DFT results

DFT-r2SCAN predicts that cubic Li₄Zn₄AsP₃ (No. 215) has a direction-averaged hole mass m_h (harmonic mean) of 0.226 m₀, an arithmetic mean of the Voigt and Reuss shear moduli of 54.41 GPa, a VRH Young's modulus of 128.7 GPa, a highest Γ-point phonon frequency of the simulation cell of 411.2 cm^-1, a mixing enthalpy with respect to F-43m LiZnAs and F-43m LiZnP of 3.524 meV/atom and a polycrystalline Poisson's ratio ν (Hill average) of 0.182.

rev-vdW-DF2 gives Ga-site Si in tetragonal InGaSe₂ (No. 123) (with 12.5% silicon) a mean density of states in a window of roughly ±0.4 eV centred on E_F of 0.366 states/eV per atom.

DFT-PBEsol gives a (001)-oriented wolframite-type nickel(II) tungstate surface (4.9-Å-thick slab) an average distance from each atom to its closest neighbor of 1.804 angstrom, a height difference between the highest and lowest nuclei in the film of 4.308 angstrom and a minimum interatomic distance of 1.773 angstrom.

DFT-PBE gives a neutral Ge vacancy in GeSi7 (P-43m) (32-atom cell) an average outward movement of the atoms coordinating the defect site of -0.131 angstrom and a largest displacement magnitude among host-lattice atoms of 0.131 angstrom.

DFT-PBEsol predicts that a 2D sheet of Pt₂TeSSe₂ (remark: doubtful) has an IP of 5.28 eV.

DFT-PBEsol predicts that a neutral Mo-on-Pt antisite defect in orthorhombic PtMoO₄ (No. 65) (cell size N_atoms = 24) has an average outward movement of the atoms coordinating the defect site of -0.069 angstrom and a largest displacement magnitude among host-lattice atoms of 0.082 angstrom.

DFT-PBE predicts that monoclinic In₄Ga₂P₃As₃ (No. 8) has an a-axis length of 21.81 angstrom, a cell length b of 4.190 angstrom, a lattice parameter c of 7.255 angstrom, a theoretical density of 4.866 g/cm³, an average distance from each atom to its closest neighbor of 2.510 angstrom and a β (conventional cell) of 109.4 deg.

PBE+D3(BJ) predicts that a 2D sheet of monoclinic HfTaSe₂Te₂ (No. 6) (1L) has a cleavage energy E_cl of 0.56 J/m^2.

When Au (Fm-3m) is measured, the volume is 16.88 Å³/atom (293 K, diffraction). MACE-MPA-0 (machine-learned potential) gives gold (Au) an average volume per atom of 18.1 Å^3/atom.

HSE06@PBE predicts that a (10-10)-oriented trigonal Ga₅AlN₆ surface (No. 157) (9.6-Å-thick slab) has a calculated direct band gap of 3.151 eV.

PBEsol+D3(BJ) gives the (110) face of β-brass (CuZn) (No. 221) (6.3-Å-thick slab) a work function of 4.72 eV.

DFT-PBEsol gives cubic Si₇C (No. 215) a mean density of states in a window of roughly ±0.4 eV centred on E_F of 0.113 states/eV per atom, a highest Γ-point phonon frequency of the simulation cell of 591.4 cm^-1 and a ΔE_mix vs. Fd-3m C and Fd-3m Si of 167.7 meV/atom.

DFT (LDA) predicts that the (010) surface of SnSiO4 (Cmmm) (12.9 Å film) has an electron affinity (EA) of 6.11 eV.

DFT-PBEsol predicts that the (001) surface of Ta2NbC3 (I4/mmm) (20.2 Å film) (remark: doubtful: it includes the strain energy of another functional's geometry) has a γ_surf of 1.73 J/m^2.

EAM (force field) predicts that a (110)-oriented L10 NiFe surface (7.1-Å-thick slab) has a γ_surf of 1.70 J/m^2.

DFT-PBEsol gives monoclinic GeSiO₄ (No. 5) an average volume per atom of 16.6 Å^3/atom.

Measurements on undoped InGaP2 (phase not stated) find a band gap of 1.86 eV (lattice-matched to GaAs; varies with ordering). SCAN predicts that Cd substituting for In (site 3 of 3) in InGaP2 (P3m1) (1 in 9) has a calculated maximum gap around the Fermi energy of 0.650 eV and a calculated occupied-unoccupied gap of 0.000 eV.

AM05 gives Ga2NAs (R3m) a mean density of states in a window of roughly ±0.4 eV centred on E_F of 0.185 states/eV per atom.

DFT-PBE predicts that a 2D sheet of orthorhombic chromium(III) oxychloride (CrOCl) (No. 59) (2-layer stack) has an IP of 5.71 eV.

In experiments on bulk SiO2 (α-quartz, P3121), the band gap is 8.9 eV. HSE06@PBE gives the (0001) face of quartz (silicon dioxide) (No. 154) (5.5-Å-thick slab) a calculated energy gap of 5.32 eV.

optB88-vdW predicts that C-site N (site 2 of 3) in orthorhombic HfTaNbC₃ (No. 44) (with 6.67% nitrogen) has a mean density of states in a window of roughly ±0.4 eV centred on E_F of 0.285 states/eV per atom.

r2SCAN+D3(BJ) predicts that a 2D sheet of monoclinic AlB₃N₂P₂ (No. 8) (1L) has a calculated direct band gap of 2.608 eV.

DFT-r2SCAN predicts that a (110)-oriented orthorhombic nickel germanide surface (No. 62) (8.7-Å-thick slab) has a calculated energy gap of 0.00 eV.

DFT-PBE gives a (111)-oriented Cu3Au-type VPt₃ surface (4.5-Å-thick slab) (remark: doubtful) a work function of 5.44 eV.